First-principles data

## In2GaAlSb4 (space group Pmm2)
PET-OMat-S (machine-learned potential) results
shear modulus (Hill average): 21.72 GPa
Young's modulus (Hill average): 55.37 GPa
Poisson's ratio (Hill average): 0.275
Vickers hardness (empirical estimate): 3.280 GPa
longitudinal speed of sound in a polycrystal: 3.708 km/s
transverse speed of sound in a polycrystal: 2.067 km/s

## Sr8H8Br7Cl (space group P4mm), far pair
MS2 results
calculated widest gap near the Fermi level: 4.339 eV
calculated gap between filled and empty levels: 4.339 eV

## CuAu-ordered Ga2PAs
LDA results
lattice constant a: 3.891 Å
lattice constant c: 5.504 Å

## SnSi2Ge3 (space group I-4m2), (100) surface plane, hydrogen-terminated film, 4.1 Å thick
HSE06@PBE results
ionization energy: 5.00 eV

## Au2O3 (space group Fdd2)
PBE results
volume: 13.9 Å³/atom
lab value: volume = 12.95 Å³/atom (diffraction)

## In2Al5AsSb6 (space group Cm)
PBEsol results
mean electron mass: 0.07 m_e

## BaSrF4 (space group R-3m), substitutional Y on the Ba site (YBa), 1/4 substitution
WC results
remark: doubtful
net spin moment of the cell: 0.108 μB
largest spin moment on one atom: 0.002 μB

## RuNiGe2 (space group P2_1), (001) surface plane, t_film = 4.7 Å
revPBE results
remark: doubtful
density of states within about 0.2 eV of the Fermi level: 0.454 states/eV per atom

## CdZnS2, (11-20)-oriented slab, approximately 8 Å thick, indexed in the ordered unit cell, with Se on the outermost S sites
HSE06@PBE results
ionization energy: 6.73 eV

## HfZrTi2O8 (space group C222)
PBE results
density: 5.228 g/cm³
mean distance to the nearest neighbour: 1.999 Å
lattice constant a: 5.544 Å
lattice constant b: 10.20 Å
lattice constant c: 5.544 Å
mean distance from Hf to its 6 nearest neighbours: 2.082 Å

## TaTi3Si4 (space group Pmmm), neutral N interstitial (N_i), 32-site supercell
r²SCAN results
density of states within about 0.4 eV of the Fermi level: 0.524 states/eV per atom

## zincblende SiGe, (110) surface plane, hydrogen-terminated film, 5.9 Å thick
r²SCAN results
calculated band gap: 1.78 eV
lab value: Si0.5Ge0.5 (alloy, amorphous): optical gap = 1.45 eV (film, hydrogenated a-Si,Ge:H, about 50 at.% Ge, glow discharge, Tauc plot)

## Ga3AlN2P2 (space group Cm)
r²SCAN results
hole mass (harmonic mean over directions): 0.458 m_e

## InGa2As3 (space group Cmc21), (010) surface, 10.6 Å film
r²SCAN results
surface energy: 0.57 J/m2

## Li4SSe (space group R-3m), (11-20) surface plane, t_film = 8.3 Å
HSE06 results
calculated band gap: 4.18 eV

## hexagonal ZnSe, substitutional As on the Se site (AsSe), 5.56% As doping
HSE06 results
calculated widest gap near the Fermi level: 1.969 eV
calculated gap between filled and empty levels: 0.130 eV
largest spin moment on one atom: 0.188 μB
lab value: undoped ZnSe (wurtzite, P63mc): band gap = 2.8 eV (300 K, direct)

## In5Al2As7 (space group Cm), neutral As vacancy (VAs) (site 1 of 7), pure-element reservoirs, 42-atom supercell
PET-OMat-S (machine-learned potential) results
defect formation energy: 1.99 eV

## NiCu2Al3 (space group P2/m), Li substituting for Ni, 1 in 4
PBE results
lattice constant a: 5.136 Å
lattice constant b: 4.148 Å
lattice constant c: 7.343 Å
mean distance from the doped site to its 8 nearest neighbours: 2.615 Å
change in volume per atom: 1.416 %

## BaIn4, (100)-oriented slab, thickness ≈ 7 Å, Mg substituted for the outermost In
PBE results
work function: 3.36 eV

## InGa5Te6 (space group Cm)
rev-vdW-DF2 results
remark: doubtful: it includes the strain energy of another functional's geometry
energy of formation: -0.31 eV/atom

## InAl4P3As2 (space group R3m), (11-20) surface plane, t_film = 6.0 Å
LAK results
calculated band gap: 0.88 eV

## ZrNF (space group F-43m), (110) surface plane, t_film = 7.3 Å
PBEsol results
surface energy: 0.87 J/m2

## ScInGaAl2N5 (space group Cm)
AM05 results
remark: doubtful: it includes the strain energy of another functional's geometry
energy of formation: -0.91 eV/atom

## ScInN2 (space group Cm)
PET-MAD-S 1.6+D3(BJ) (machine-learned potential) results
shear modulus (Hill average): 123.7 GPa
Young's modulus (Hill average): 307.9 GPa
Poisson's ratio (Hill average): 0.245
longitudinal speed of sound in a polycrystal: 7.439 km/s
transverse speed of sound in a polycrystal: 4.325 km/s
elastic Debye temperature: 627.7 K